DFT results

Calculations on cubic Be<sub>4</sub>TeO<sub>7</sub> in F-43m with PBEsol yield an energy of formation of -2.3 eV/atom.

With r²SCAN, we obtain for antiperovskite La3AlN in Pm-3m a lowest optical phonon at the zone centre (negative if imaginary) of 75.86 cm⁻¹.

Calculations on orthorhombic PdAuCuIn in Pmmm with WC yield a calculated band gap of 0.0 eV.

In experiments on unstrained WO3 (P21/c), the volume is 13.22 Å³/atom (diffraction). With SCAN+rVV10, we obtain for tetragonal WO<sub>3</sub> in P-42<sub>1</sub>m (+1.5% equibiaxial strain in (001)) a volume of 14 Å³/atom.

With M06-SX, we obtain for IrAuIn2 in Fm-3m a calculated band gap of 0.0 eV.

Calculations on rhombohedral Ba<sub>2</sub>AuO<sub>2</sub>F in R-3m with optB86b-vdW yield a mean electron mass of 0.76 m_e.

With rVV10, we obtain for Mo2TeSe3 in C2/m a hole mass (harmonic mean over directions) of 1.210 m_e, a shear modulus (Hill average) of 28.68 GPa, a Young's modulus (Hill average) of 71.13 GPa, a highest zone-centre vibration of the computed cell of 315.9 cm⁻¹ and a Poisson's ratio (Hill average) of 0.240.

With HSE06, we obtain for CaNi3ZnAl in P2/m a density of states within about 0.2 eV of the Fermi level of 0.382 states/eV per atom.